First-principles data

crystal	symmetry	system	experimental value	functional	remark	result
GaAl2P3	Cm	+1.5% uniaxial strain parallel to [001]	-	DFT (PBE)	-	longest Ga bond length in the first coordination shell 2.416 Å; mean transverse strain ε_trans -0.265 %
Pb4Zn2SeTe5	Pm	+0.5% uniaxial strain parallel to [100]	-	DFT (PBE)	-	a 7.818 Å; lattice parameter b 4.460 Å; lattice constant c 12.30 Å; crystal density 6.689 g cm⁻³; average nearest-neighbor distance 2.849 Å; shortest bond length from Se to its first coordination sphere 2.930 Å
GaAl	Cm	-	-	DFT (PBEsol)	-	mean atomic volume 16.9 Å3/atom
AlB7N8	Fmm2	at 1 GPa	-	r²SCAN+D3(BJ)	-	calculated band gap Eg 4.23 eV
Fe5Ni3	Cmmm	-	Fe0.625Ni0.375 (alloy): saturation moment per atom 1.914 μB (2 K, mean moment, mainly fcc)	DFT (PBE)	-	net magnetic moment μ 1.88 μB/atom
Ba2LaNbO6	C2/m	-	-	DFT (PBEsol)	-	arithmetic mean of the Voigt and Reuss shear moduli 41.54 GPa; VRH-averaged elastic modulus E 112.6 GPa; Poisson's ratio νH in the Hill approximation 0.356; polycrystalline longitudinal sound velocity 5.437 km/s; polycrystalline transverse sound velocity 2.572 km/s
YLuTa2O8	P2	-	-	DFT (PBEsol)	-	mean atomic volume 12.0 Å3/atom
ScAlN2	R-3m	-	-	B3LYP	-	calculated minimum direct band gap 4.333 eV
Li3N	P6/mmm	-	band gap 2.2 eV (300 K)	GW (G₀W₀@PBE)	-	calculated band gap Eg 1.75 eV
Sc2PbSe4	Pnma	-	-	PET-OMAD-S (machine-learned potential)	-	mean atomic volume 23.8 Å3/atom
Hf3Ge3N8	R3	-	-	PBE0@PBE	-	calculated band gap Eg 2.90 eV
Zn2AsBr	R3m	sheared by +1.5% between the [0001] and [1-100] axes	-	optB88-vdW	-	frequency of the lowest Γ-point optical mode (negative values denote imaginary frequencies) 49.45 cm^-1
tungsten monophosphide (WP)	F-43m	-	WP (MnP type, Pnma): density 12.06 g/cm³ (direct density measurement)	DFT (PBEsol)	-	crystal density 9.211 g cm⁻³; average nearest-neighbor distance 2.326 Å; a 5.371 Å; minimum pair distance r_min around W sites 2.326 Å
ScBN2	Pmm2	-	-	r²SCAN+rVV10	-	effective mass of electrons 0.52 m₀
WSe2	-	sheet	-	DFT (PBEsol)	-	ionisation energy 5.14 eV
Mo2GeSi3	Amm2	-	-	r2SCAN meta-GGA	doubtful: it includes the strain energy of another functional's geometry	enthalpy of formation -0.36 eV per atom
MnPtAs	P-62m	ferromagnetic configuration	-	DFT (PBE)	-	net magnetic moment μ 1.27 μB/atom
AuInSn3	Cc	uniaxial strain ∥ [001]: -1.5%, transverse dimensions constant	-	DFT (PBE)	-	calculated band gap Eg 0.00 eV
defect chalcopyrite cadmium selenogallate	-	biaxially strained by +1.5% in the (110) plane, cell otherwise fixed	unstrained CdGa2Se4 (I-4): smallest direct gap 2.41 eV (optical absorption)	SCAN	-	calculated minimum direct band gap 1.710 eV
niccolite (nickel monoarsenide)	-	(10-10)-plane biaxial strain: +1%	-	PET-OMat-S (machine-learned potential)	without LO-TO splitting	highest-frequency Γ mode without LO–TO splitting 258 cm^-1
Ba2FeCoO6	Fm-3m	-	-	PET-OMat-S (machine-learned potential)	without LO-TO splitting	highest-frequency Γ mode without LO–TO splitting 408 cm^-1
In2SeS	P-6m2	-	-	PBE+D4	-	mean atomic volume 27.7 Å3/atom
InS	-	sheet	-	HSE06 hybrid DFT	-	ionisation energy 6.95 eV
YAlO3	C2/m	-	-	r²SCAN+rVV10	-	calculated minimum direct band gap 4.563 eV
CdHg2ZnS4	Amm2	biaxially strained by +4.5% in the (100) plane, cell otherwise fixed	-	DFT (PBEsol)	doubtful: the gap is so narrow that the bands may be crossed or inverted	calculated minimum direct band gap 0.052 eV
In4TeSe2S	P3m1	-	-	HSE06@PBE	-	calculated minimum direct band gap 0.618 eV
Zn2InAlO5	P63/mmc	-	-	DFT (PBEsol)	-	bulk modulus B 169 GPa
Ti4Si3Ge	P2/m	(001)-plane biaxial strain: -0.5%	-	PET-OMat-S (machine-learned potential)	-	ΔE vs. the undeformed cell 0.369 meV atom⁻¹; average of the two in-plane principal stresses (tension taken as positive) -0.792 GPa
TiHfCN	R3m	at the lattice parameters of TiTaCN	-	r2SCAN meta-GGA	-	average nearest-neighbor distance 2.166 Å; average Hf-site bond length (6 nearest neighbors) 2.218 Å
omega-phase hafnium metal	-	-	Hf (P63/mmc): volume 22.35 Å³/atom (diffraction)	PET-MAD-S 1.6 (machine-learned potential)	-	mean atomic volume 22.0 Å3/atom
GeSiO4	Fmmm	at the lattice parameters of SnSiO4	-	HSE06@PBE	-	calculated band gap Eg 3.18 eV
hafnium zirconate (HfZrO4)	Pc	-	-	DFT (PBE)	-	calculated band gap Eg 3.99 eV